| Compound | Symmetry | System | Method | Remark | Result | experiment |
|---|---|---|---|---|---|---|
| LaAlGe | I4_1md | cell parameters taken from LaNiGe | r2SCAN | without LO-TO splitting | maximum zone-center phonon frequency (no LO-TO splitting) 413 cm⁻¹ | unstrained LaAlGe (body-centred tetragonal, I41md): highest zone-centre phonon = 353 cm⁻¹ (single crystal, 300 K, polarised Raman) |
| Sr2SiO4 | I4/mmm | - | rMS-RPBEl | - | theoretical bandgap 4.6 eV | - |
| Ca2SiGeO6 | Fm-3m | - | r2SCAN+D3(BJ) | doubtful | hole effective mass mh* harmonically averaged over directions 0.907 m₀ | - |
| In3GaN2As2 | P3m1 | - | PET-MAD-S 1.6 (machine-learned potential) | - | Voigt–Reuss–Hill shear modulus 39.25 GPa; Young's modulus (Voigt–Reuss–Hill average) 102.3 GPa; elastic modulus C11 140.0 GPa; elastic modulus C12 59.08 GPa; elastic modulus C13 55.91 GPa; elastic modulus C33 159.3 GPa | - |
| Ba3HfZrTiO9 | P3m1 | - | HSE06 | - | average volume per atom 14 Å³/atom | - |
| Nb4Au | Fmmm | - | HSE06 | - | theoretical bandgap 0.0 eV | - |
| Ag3Al5 | Pmm2 | - | PBEsol | - | average volume per atom 16 Å³/atom | - |
| Zr4Ta3TiGe4 | I-42m | - | r2SCAN | - | formation energy from the elements -0.7 eV atom⁻¹ | - |
| MnRh2Al | Fm-3m | - | r2SCAN+rVV10 | - | average volume per atom 13 Å³/atom | - |
| CaS2O6 | R3 | - | SCAN+rVV10 | - | formation energy from the elements -2.0 eV atom⁻¹ | - |
| ZrRhPdAu | Pmmm | - | SOGGA | - | theoretical bandgap 0.0 eV | - |
| AcCuTeO6 | P312 | shear strain of +1.2% between the [11-20] and [0001] directions | HSE06 | - | lowest Γ-point phonon frequency excluding acoustic modes (imaginary reported as negative) 96.32 cm⁻¹ | - |